Computed values

formula	space group	case	method	remark	result	observed
monoclinic FeCrSi2	P21	-	GGA-PBEsol	-	length of lattice vector a 4.493 Å; lattice constant b 4.456 Å; c 4.495 Å; crystal density 6.054 g/cc; mean distance to the closest neighbouring atom 2.274 Å; angle between the a and c axes of the conventional cell 90.87 degrees	-
InAlN2	P3m1	on the lattice of GaAlN2	GGA-PBE	-	calculated smallest direct gap 1.523 eV	Al0.5In0.5N (alloy, wurtzite, P63mc): optical gap = 2.56 eV (film, sputtered on sapphire, degenerate n-type 10^20-10^21 cm-3, Burstein-Moss shifted)
trigonal NaLiNbSe2	P3m1	-	GGA-PBE	-	mean atomic volume 22.3 Å3/atom	-
orthorhombic ordered Mg0.75Hg0.25S0.25Te0.75	Pmm2	uniaxial [100] strain of +1%	LAK	-	calculated electronic band gap 1.75 eV	-
cubic TiGeO4	F-43m	pressurized to 1.5 GPa	GGA-PBEsol	-	mean atomic volume 22.6 Å3/atom	-
tetragonal ordered EuS0.5Te0.5	P4/mmm	uniaxial [001] strain of +1%	GGA-PBE	doubtful	DOS within ~0.2 eV of EF 0.663 states/eV per atom; near-EF spin polarization 84.72 %	-
rhombohedral ordered HfSSe0.25Te0.75	R3m	-	PET-MAD-S 1.6 (machine-learned potential)	-	GH 24.24 GPa; E_VRH 60.48 GPa; second-order elastic constant C11 79.30 GPa; second-order elastic constant C12 25.04 GPa; second-order elastic constant C13 20.09 GPa; second-order elastic constant C33 71.23 GPa	-
ordered GaTe0.25Se0.25S0.5	-	isolated sheet	WC	-	calculated electronic band gap 1.32 eV	-
trigonal Sc2GaN3	P-3m1	-	GGA-PBE	-	lowest optical-branch frequency at the BZ center (negative for an imaginary mode) 108.7 1/cm; average electronic part of the relative permittivity 9.708	-
rutile VO2	-	[001], [110] shear strain component = +2.25%	GGA-PBE	-	DOS within ~0.2 eV of EF 0.513 states/eV per atom; near-EF spin polarization 96.55 %; maximum local spin moment 1.052 Bohr magnetons; energy difference ΔE with respect to the unstrained lattice 1.989 meV per atom; shear stress τ 2.820 GPa	-
rhombohedral InGaS3	R32	(0001) biaxial strain, ε = +0.8%	HSE06@PBE	-	calculated electronic band gap 1.25 eV	unstrained InGaS3 (P61): band gap = 2.73 eV (imaging spectroscopic ellipsometry)
trigonal PbSi3C4	P3m1	uniaxial ε_[11-20] = +1.5%, ε⊥ = 0	GGA-PBE	-	mean distance to the closest neighbouring atom 1.928 Å; shortest Pb–X distance (X in the first shell) 2.156 Å; longest Pb bond length in the first coordination shell 2.327 Å	-
LaCu3Pt2	P6/mmm	+1.6% uniaxial strain along [1-100]	r2SCAN meta-GGA	-	length of lattice vector a 5.299 Å; c 4.230 Å; crystal density 11.76 g/cc; mean distance to the closest neighbouring atom 2.673 Å; shortest Pt–X distance (X in the first shell) 2.601 Å; longest Pt bond length in the first coordination shell 2.613 Å	-
trigonal HfTaSnS6	P3m1	pressurized to 4 GPa	PBE+SOC	-	DOS within ~0.2 eV of EF 0.247 states/eV per atom	-
trigonal NbMoS4	P-3m1	-	r²SCAN+rVV10	doubtful	DOS within ~0.4 eV of EF 0.335 states/eV per atom	-
orthorhombic PdPtSn8	C222	uniaxial [100] strain of -1.5%	r2SCAN meta-GGA	-	length of lattice vector a 6.376 Å; lattice constant b 11.69 Å; c 6.438 Å; crystal density 8.657 g/cc; mean distance to the closest neighbouring atom 2.789 Å; shortest Pd–X distance (X in the first shell) 2.786 Å	-